Crystal, Symmetry, Theory, Remark, Result, measured
La₂O(CN₂)₂, No. 15, PBE, -, mean atomic volume 14.1 Å³ per atom, volume = 13.86 Å³/atom (diffraction)
NaGa₂H₇ (sodium gallium hydride), No. 5, r²SCAN, -, net spin moment 0.00 μ_B/atom, -
LiSr₂F₄ (lithium strontium fluoride), No. 160, r²SCAN, -, ΔEf -3.60 eV atom⁻¹, -
Mo₂RuSb₇ (molybdenum ruthenium antimonide), No. 139, r²SCAN, -, mass density 8.78 g/cm³; formation energy ΔEcp relative to the most competing phases -17 meV atom⁻¹; atomization energy per atom 3.64 eV atom⁻¹, -
Cs4P2O7, R3m, r²SCAN, -, mass density 4.06 g/cm³; formation energy ΔEcp relative to the most competing phases 64 meV atom⁻¹; atomization energy per atom 4.61 eV atom⁻¹, -
rutile-type nickel fluoride, -, DFT (HSE06), -, HSE06 band gap before the G0W0 quasiparticle correction 5.98 eV, -
Pb₂HfTiO₆ (lead hafnium titanium oxide), No. 160, HSE06, -, mean atomic volume 13.3 Å³ per atom, -
orthorhombic thallium iodide, -, "G0W0@r²SCAN, before the exciton", -, calculated G₀W₀ quasiparticle gap (excitonic effects neglected) 3.26 eV, -
ScMgPtAu intermetallic, No. 216, r²SCAN, -, shear modulus μ 38 GPa; Young's modulus of elasticity 104 GPa, -
Ti₄SiC₃ MAX phase, -, PBE, -, ΔEf -0.84 eV atom⁻¹, -
Ca₂Fe(CN)₂, No. 12, r²SCAN, -, ΔEf -0.52 eV atom⁻¹, -
Cs2MoTcCl9, R3m, r²SCAN+U, -, mean atomic volume 31.9 Å³ per atom, -
CuTiCl₂F₄, No. 119, r²SCAN+U, the magnetic order is undecided, net spin moment 0.13 μ_B/atom, -
NaCdSb (sodium cadmium antimonide), No. 62, r²SCAN, -, net spin moment 0.00 μ_B/atom, -
BaCaSi₂N₄, No. 4, r²SCAN, -, net spin moment 0.00 μ_B/atom, -
Pb₅Ti₂O₉ (lead titanium oxide), No. 44, r²SCAN+rVV10, -, mass density 8.11 g/cm³; formation energy ΔEcp relative to the most competing phases 59 meV atom⁻¹; atomization energy per atom 5.23 eV atom⁻¹, -